With PBEsol, we obtain for FrK3Br4 [Cmmm] a lowest Γ-point phonon frequency excluding acoustic modes (imaginary reported as negative) of 30.09 cm^-1, a mean electronic dielectric constant ε$_{∞}$ of 2.672 and a mean long-wavelength refractive index of 1.635.
In the lab, unstrained LaFeO3 (orthorhombic perovskite, Pnma) shows a saturation moment per atom of 0.0088 μB (single crystal, in a saturating field, weak ferromagnetic moment of canted antiferromagnet, bulk). With r2SCAN+rVV10, we obtain for rhombohedral LaFeO$_{3}$ (+2.4% biaxial strain in the (0001) plane, other dimensions held) a magnetic moment per atom of 1.00 μB/atom.
Measurements on KBiSe2 (R-3m) find a volume of 30.22 Å³/atom (298 K, diffraction). With PBEsol, we obtain for KBiSe$_{2}$ [R3m, no. 160] an average volume per atom of 30.0 Å^3/atom.
Calculations on ordered Ga$_{0.5}$Al$_{0.5}$As$_{0.75}$Sb$_{0.25}$ [Cmm2, no. 35] with PBEsol+D3(BJ) (remark: doubtful: it includes the strain energy of another functional's geometry) yield an E$_{form}$ of -0.22 eV/atom.
Calculations on ordered TiS$_{0.5}$Se$_{1.25}$Te$_{0.25}$ [P3m1, no. 156] with rVV10 yield an E$_{form}$ of -1.12 eV/atom.
Calculations on MgMoRu$_{2}$ [P4/mmm, no. 123] with optB88-vdW (remark: doubtful: it includes the strain energy of another functional's geometry) yield an E$_{form}$ of -0.08 eV/atom.
With PBEsol, we obtain for KAsTe2 [R3m] (remark: doubtful) a mean electronic dielectric constant ε$_{∞}$ of 16.48 and a mean long-wavelength refractive index of 4.059.
Calculations on Cs2MgI2Cl2 [I4/mmm] with BLYP+D3(BJ) yield an E$_{form}$ of -2.09 eV/atom.
With PET-MAD-S 1.6 (machine-learned potential), we obtain for Ra4AsP3H4 [R3m] an E$_{form}$ of -0.71 eV/atom.
With PET-OMat-S+D3(BJ) (machine-learned potential), we obtain for ordered KLiMg$_{0.5}$Zn$_{0.5}$Te$_{2}$ [Cm, no. 8] a v$_{t}$ (polycrystal) of 1.925 km s⁻¹ and a Θ$_{D}$ (elastic) of 206.7 K.
With LDA, we obtain for CuInSb [Fmmm, no. 69] a density of states N(E) averaged over approximately E$_{F}$ ± 0.2 eV of 0.375 states/eV per atom.
Calculations on PbB2SiO6 [R-3] (on the lattice of PbB2GeO6) with r2SCAN yield a lowest Γ-point phonon frequency excluding acoustic modes (imaginary reported as negative) of 69.60 cm^-1, a mean electronic dielectric constant ε$_{∞}$ of 3.655, a mean long-wavelength refractive index of 1.912 and a Δn (n$_{e}$ − n$_{o}$) of -0.046.